Calculated properties

Task: estimate the PET-MAD-S 1.6+D3(BJ) (machine-learned potential) result for Sn3SiSe8 (P-3m1) (-0.75% biaxial strain in the (0001) plane).
Answer: volume 25 Å³ per atom

Task: estimate the PET-OMat-S (machine-learned potential) result for Mg3Hg5Se2Te6 (R3m).
Answer: volume 34 Å³ per atom

Task: estimate the PET-MAD-S 1.6 (machine-learned potential) result for rhombohedral Sn$_{3}$Pd$_{4}$Si (R3).
Answer: volume 18 Å³ per atom

Task: estimate the PET-OMAD-S (machine-learned potential) result for monoclinic SrC$_{2}$N$_{2}$S$_{2}$ (C2/c).
Answer: volume 19 Å³ per atom
In the lab, it shows a volume of 19.12 Å³/atom (diffraction).

Q: What does PET-OMAD-S (machine-learned potential) give for hexagonal SnZnTi$_{4}$N$_{2}$ (P$\bar{6}$m2) (-0.5% biaxial strain in the (0001) plane)?
A: The volume is 13 Å³ per atom.

Task: estimate the DFT (PBEsol) result for Te (Pm-3m).
Answer: volume 31 Å³ per atom
In the lab, Te (P3221) shows a volume of 33.77 Å³/atom (diffraction).

Task: estimate the DFT (r2SCAN) result for monoclinic SnHfO$_{4}$ (P2/c).
Answer: volume 12 Å³ per atom

Q: What does DFT (PBE) give for tetragonal TiPtRu$_{3}$Si$_{5}$ (P4mm)?
A: The volume is 13 Å³ per atom.

Q: What does DFT (PBEsol) give for orthorhombic ZrMgH$_{3}$ (Cmcm)?
A: The volume is 10 Å³ per atom.

Q: What does PET-OMat-S (machine-learned potential) give for HfWTa2Si4 (Pm)?
A: The volume is 16 Å³ per atom.

Q: What does vdW-DF2 give for shandite-type Sn$_{2}$Ni$_{3}$S$_{2}$ (+3% biaxial strain in the (11-20) plane)?
A: The volume is 20 Å³ per atom.
In the lab, unstrained Sn2Ni3S2 (R-3m) shows a volume of 16.19 Å³/atom (diffraction).

Task: estimate the DFT (LDA) result for GeH (P-3m1).
Answer: volume 16 Å³ per atom

Q: What does DFT (PBEsol) give for Sn3Ge3N8 (Pm) (-1.5% biaxial strain in the (001) plane)?
A: The volume is 14 Å³ per atom.

Task: estimate the PET-OMat-S (machine-learned potential) result for cubic hafnium disulfide (HfS$_{2}$) (Fd$\bar{3}$m).
Answer: volume 23 Å³ per atom

Task: estimate the DFT (PBEsol) result for hexagonal CuCs$_{3}$O (P6$_{3}$/mmc) (-0.5% uniaxial strain along [1-100]).
Answer: volume 36 Å³ per atom

Q: What does MACE-MPA-0 (machine-learned potential) give for monoclinic NiPdPt$_{2}$Si$_{4}$ (Pm) (-2.4% biaxial strain in the (100) plane)?
A: The volume is 14 Å³ per atom.